Within HSE06@PBE, a sheet of InSe is found to have a calculated minimum vertical band gap of 2.106 eV.
Within DFT (PBE), tetragonal LaOF (space group P4/nmm) is found to have a calculated minimum vertical band gap of 4.684 eV.
Li3LaBi2 intermetallic (space group P-3m1, #164) was studied in DFT (PBEsol) (remark: doubtful: the gap is so narrow that the bands may be crossed or inverted), where its calculated minimum vertical band gap equals 0.603 eV.
Within HSE06@PBE, the tungsten molybdenum oxide W2MoO9 (space group Cmmm, #65) (-2% (001) biaxial strain) is found to have a calculated minimum vertical band gap of 2.729 eV.
Within HSE06@PBE, diamond cubic silicon is found to have a calculated minimum vertical band gap of 3.278 eV. Experiment gives it a smallest direct gap of 3.35 eV (298 K, unstrained, E0' transition at zone centre).
Within DFT (PBE), the calcium zinc oxide Ca5ZnO6 (space group P-6m2, #187) is found to have a calculated minimum vertical band gap of 2.467 eV.
Within r2SCAN meta-GGA, a sheet of In3Al2GaSe6 (+2.25% uniaxial strain along a shortest lattice vector) is found to have a calculated minimum vertical band gap of 1.988 eV.
Within DFT (PBEsol), magnesium germanium phosphide (MgGeP2) (space group I-42d, #122) is found to have a calculated minimum vertical band gap of 1.292 eV. In experiments on MgGeP2 (sphalerite, F-43m), the band gap is 2.0 eV.
Within DFT (PBEsol), Al5PAs4 (space group I-4m2, #119) is found to have a calculated minimum vertical band gap of 1.445 eV.
Within r²SCAN+D3(BJ), In4Te2SeS (space group P3m1, #156) is found to have a calculated minimum vertical band gap of 0.510 eV.
In3Ga3P4As2 (space group Cm, #8) was studied in PBE+D3(BJ), where its calculated minimum vertical band gap equals 0.314 eV.
Sr2GaTaO6 (space group Fm-3m) was studied in rSCAN, where its calculated minimum vertical band gap equals 4.484 eV.
Within WC, Ag2HgI4 (space group I-4) is found to have a calculated minimum vertical band gap of 1.132 eV. In experiments on Ag2HgI4 (I-4), the band gap is 2.45 eV (nanostructure, diffuse reflectance).
Within HSE06 hybrid DFT, a two-dimensional (2D) nanosheet of ZrTiSeS3O2 (+4% equibiaxial in-plane strain) is found to have a calculated minimum vertical band gap of 2.106 eV.
CsAu3S2 (space group P-3m1) was studied in HSE06 hybrid DFT, where its calculated minimum vertical band gap equals 2.711 eV.
Within DFT (PBEsol), Cs6Cl5Br (space group Cmmm) is found to have a calculated minimum vertical band gap of 4.824 eV.
Within DFT-LDA, CdSnO2 (space group P4mm) is found to have a calculated minimum vertical band gap of 0.917 eV.
Mg3ZnTe4 (space group P-43m) (-2% biaxial strain in the (111) plane) was studied in PBE0@PBE, where its calculated minimum vertical band gap equals 3.279 eV.
Within DFT-LDA, a sheet of Mg2Cd2I5Cl3 is found to have a calculated minimum vertical band gap of 2.156 eV.
Rb2NaAgTi2O6 (space group C2) was studied in HSE03, where its calculated minimum vertical band gap equals 3.754 eV.
Within DFT (PBE), titanium orthosilicate (TiSiO4) (space group P-3m1, #164) (in the unit cell of HfSiO4) is found to have a calculated minimum vertical band gap of 2.416 eV.
A two-dimensional (2D) nanosheet of molybdenum disulphide (MoS2) (-2.4% equibiaxial in-plane strain) was studied in HSE06@PBE, where its calculated minimum vertical band gap equals 2.702 eV.
Within HSE06@PBE, a two-dimensional (2D) nanosheet of mercury zinc iodide HgZnI4 is found to have a calculated minimum vertical band gap of 2.103 eV.
GaBN2 (space group P-62m, #189) was studied in rSCAN, where its calculated minimum vertical band gap equals 2.829 eV.
Within PBE0@PBE, beta-GaSe (space group P63/mmc) is found to have a calculated minimum vertical band gap of 2.256 eV. In experiments on it, the smallest direct gap is 1.97 eV (powder, diffuse reflectance).
ceria (cerium dioxide) was studied in PW91, where its calculated minimum vertical band gap equals 2.151 eV. Measurements on it find a smallest direct gap of 3.37 eV (fluorite, powder, diffuse reflectance).
Within HSEsol, indium monotelluride (InTe) (space group R3m, #160) is found to have a calculated minimum vertical band gap of 0.751 eV. Experiment gives InTe (tetragonal TlSe-type, I4/mcm) a band gap of 0.4 eV (77 K, scanning tunnelling spectroscopy).
Cs2Pb2Br3Cl3 (space group R-3m, #166) (ε_biax = +2% in the (0001) plane, all other strains zero) was studied in HSE06@PBE, where its calculated minimum vertical band gap equals 2.393 eV. Experimentally, unstrained CsPbBr1.5Cl1.5 (alloy, Pnma) has a band gap of 2.72 eV.
A sheet of Sb2OS2 (+4.8% uniaxial strain in its plane, at right angles to a shortest lattice vector, other dimensions held) was studied in DFT-LDA, where its calculated minimum vertical band gap equals 2.010 eV.
the indium scandium nitride In3Sc5N8 (space group P3m1, #156) (in the unit cell of In3Ga5N8) was studied in HSE06 hybrid DFT, where its calculated minimum vertical band gap equals 2.340 eV.
Within DFT (PBEsol), CdPbSTe (space group R3m, #160) (remark: doubtful: the gap is so narrow that the bands may be crossed or inverted) is found to have a calculated minimum vertical band gap of 0.863 eV.
Within HSE06@PBE, cubic BAs (space group F-43m) is found to have a calculated minimum vertical band gap of 4.090 eV. As measured, it has a smallest direct gap of 4.12 eV (zinc blende, 300 K, spectroscopic ellipsometry).